At the MACE-MPA-0 (machine-learned potential) level, YSc2Al2GaN6 (C2, #5) shows a volume of 11 Å³/atom.

According to MACE-MPA-0 (machine-learned potential), monoclinic cobalt monogermanide has a volume of 13 Å³/atom.

At the PBEsol level, niobium monophosphide (NbP) (I4_1md, #109) shows a volume of 16 Å³/atom.

According to PET-OMat-S (machine-learned potential), HfTiGe2 (Amm2, #38) has a volume of 18 Å³/atom.

At the PET-OMat-S (machine-learned potential) level, In2GaAl3Sb6 (Cm, #8) shows a volume of 32 Å³/atom.

At the PET-MAD-S 1.6 (machine-learned potential) level, CaAlAs (P3m1, #156) shows a volume of 24 Å³/atom.

According to r2SCAN+D3(BJ), ZrO2 (P42/nmc) has a volume of 11 Å³/atom. When it is measured, the volume is 11.16 Å³/atom (diffraction).

At the PW91 level, YSbO4 (P2/c, #13) shows a volume of 13 Å³/atom.

At the MACE-MPA-0 (machine-learned potential) level, SnSiO4 (C2, #5) shows a volume of 19 Å³/atom.

At the PBEsol level, Rh2CoNiTi2Al2 (Cmmm, #65) shows a volume of 13 Å³/atom.

At the r2SCAN+D3(BJ) level, cadmium dichloride (CdCl2) (R-3m, #166) shows a volume of 25 Å³/atom. As measured, it has a volume of 24.94 Å³/atom (diffraction).

According to SevenNet-l3i5 (machine-learned potential), Zr2SnGeO8 (P2/m, #10) has a volume of 12 Å³/atom.